| compound | symmetry | case | functional | remark | result | expt. |
|---|---|---|---|---|---|---|
| MoNi7 | P-6m2 | -0.5% biaxial strain in the (0001) plane | r2SCAN | - | volume 10.9 Å3/atom | - |
| TiCoPtAl | F-43m | - | BLYP | - | magnetization M 0.42 μ_B/atom | - |
| Ir$_{2}$Ta | Fd$\bar{3}$m, #227 | keeping the TaCo$_{2}$ lattice | HSE06 | - | DOS within ~0.2 eV of E$_{F}$ 0.774 states/eV per atom; Hill shear modulus 234.8 GPa; Young's modulus E in the Hill approximation 625.1 GPa; elastic tensor component C$_{11}$ 855.1 GPa; elastic tensor component C$_{12}$ 496.8 GPa; elastic tensor component C$_{44}$ 281.4 GPa | - |
| GeSc2Te4 | I-4 | - | HSE06 | - | m$_{e}$* 0.72 m0 | - |
| AlBNAs | P3m1, #156 | - | HSE06 | - | DOS within ~0.4 eV of E$_{F}$ 0.127 states/eV per atom | - |
| ordered Cu$_{3}$Sn$_{0.5}$Ge$_{0.5}$ | P4/mmm, #123 | - | PBEsol | - | wavenumber of the lowest-lying optical phonon at the Brillouin zone centre (negative if imaginary) 85.53 cm-1 | - |
| C$_{2}$N$_{2}$Te$_{2}$ | P2$_{1}$2$_{1}$2$_{1}$, #19 | at a pressure of 2 GPa | HSE06+D3 | doubtful: two programs disagree under rev-vdW-DF2 | directional harmonic mean hole mass ⟨1/m$_{h}$*⟩⁻¹ 2.170 m0 | - |
| NiSiP$_{2}$ | P$\bar{4}$m2, #115 | C222 configuration | r2SCAN | - | calculated energy gap 0.00 eV | - |
| Mg2LaTaO6 | R-3 | - | r2SCAN | - | median of the energy distribution of optical transitions 8.843 eV | - |
| zinc-blende BN | - | - | PBEsol | without LO-TO splitting | highest optical phonon frequency at Γ 1047 cm-1 | highest zone-centre phonon 1056 cm⁻¹ (zinc blende (cubic), Raman scattering) |
| ordered In$_{0.75}$Al$_{0.125}$Ga$_{0.125}$As | Amm2, #38 | - | TPSS | doubtful: the gap is so narrow that the bands may be crossed or inverted | calculated lowest direct bandgap 0.108 eV | - |
| In$_{4}$AuPd$_{2}$ | C2/m, #12 | - | SevenNet-l3i5 (machine-learned potential) | - | compression modulus 73 GPa | - |
| L12 Pd$_{3}$Ti | - | under uniaxial strain of -3.6% in the [111] direction | HSE06 | - | calculated energy gap 0.00 eV | - |
| NdKO$_{2}$ | R$\bar{3}$m, #166 | (10$\bar{1}$0)-plane biaxial strain: +1.5% | PBEsol | - | magnetization M 0.75 μ_B/atom | - |
| Hf$_{2}$CAs | P6$_{3}$/mmc, #194 | - | vdW-DF-cx | - | calculated energy gap 0.00 eV | - |
| ordered Zr$_{0.5}$Ti$_{0.5}$PdSi | P$\bar{4}$m2, #115 | - | N12 | - | compression modulus 157 GPa | - |
| Ca2LaPO6 | P21/c | - | r2SCAN | - | formation energy -2.99 eV atom⁻¹ | - |
| Hg$_{4}$Cd$_{3}$STe$_{6}$ | R3m, #160 | - | HSE06 | - | calculated lowest direct bandgap 0.418 eV | - |
| RuScNa$_{2}$O$_{6}$ | P4/mmm, #123 | ordered P4/mmm structure with 67% unlike-atom pairs | PBEsol | - | magnetization M 0.06 μ_B/atom | - |
| PdTa | P4/nmm, #129 | - | LDA+SOC | - | volume 15.7 Å3/atom | - |
| In5GaP3Sb3 | Pmm2 | - | SevenNet-l3i5 (machine-learned potential) | without LO-TO splitting | highest optical phonon frequency at Γ 314 cm-1 | - |
| ZnPbSe$_{2}$ | I$\bar{4}$2d, #122 | - | LDA | doubtful: it includes the strain energy of another functional's geometry | formation energy -0.40 eV atom⁻¹ | - |
| Co$_{3}$RuNb$_{2}$ | R$\bar{3}$m, #166 | - | MACE-MPA-0 (machine-learned potential) | - | volume 13.4 Å3/atom | - |
| ScSrS$_{2}$ | R$\bar{3}$m, #166 | - | HSE06 | - | elastic Debye temperature θ$_{D}$ 434.1 K | - |
| PdRuSi | P4/nmm, #129 | keeping the CoPdSi lattice | TPSS | - | DOS within ~0.2 eV of E$_{F}$ 0.920 states/eV per atom | - |
| XeF4 | I4/m | at 2 GPa | PET-OMAD-S+D3(BJ) (machine-learned potential) | without LO-TO splitting | highest optical phonon frequency at Γ 524 cm-1 | - |
| V2CoNiSi2 | P-4m2 | +1% biaxial strain in the (001) plane | PBEsol | - | unit cell dimension a 3.855 Å; unit cell dimension c 5.354 Å; density 5.753 g/cc; avg. NN distance r$_{NN}$ 2.330 Å; minimum first-shell distance around Co 2.321 Å; largest Co–ligand distance in the first coordination shell 2.355 Å | - |
| TlSe-type InTe | - | (100) plane strained biaxially by -2.4%, remaining dimensions unchanged | PET-OMat-S (machine-learned potential) | - | total energy per atom referenced to zero strain 6.437 meV atom⁻¹; avg. in-plane stress (+ = tension) -1.354 GPa | - |
| SnZnCu$_{2}$O$_{4}$ | P$\bar{1}$, #2 | C2/m configuration | r2SCAN | - | volume 12.5 Å3/atom | - |
| NbY$_{3}$O$_{7}$ | Pnma, #62 | - | r2SCAN | - | calculated energy gap 3.49 eV | - |
| Sc$_{2}$CF$_{2}$ | R$\bar{3}$m, #166 | +1.5% shear deformation between [11$\bar{2}$0] and [0001] | MGGAC | - | calculated energy gap 1.40 eV | - |
| TeAsCl | P3m1, #156 | - | r²SCAN+D3(BJ) | - | formation energy -0.39 eV atom⁻¹ | - |